DFT results

Calculations on CdCu2SiS4 (#121) with DFT-HSE06 yield a computed minimum direct band gap of 2.30 eV, a bandgap calculated with spin–orbit coupling (SOC) of 2.29 eV, a theoretical density of 4.23 g/cm3 and an E_hull (compound itself excluded from the hull) of -28 meV per atom. In the lab, CdCu2SiS4 (Pmn21) shows a band gap of 2.52 eV (powder, UV/Vis/NIR diffuse reflectance). In the lab, CdCu2SiS4 (orthorhombic, Pmn21) shows a band gap of 2.45 eV and a density of 4.27 g/cm³ (X-ray density).
Calculations on Os2Ta2Tb (#139) with DFT-PBEsol yield a volume per atom of 20.0 Å³ per atom.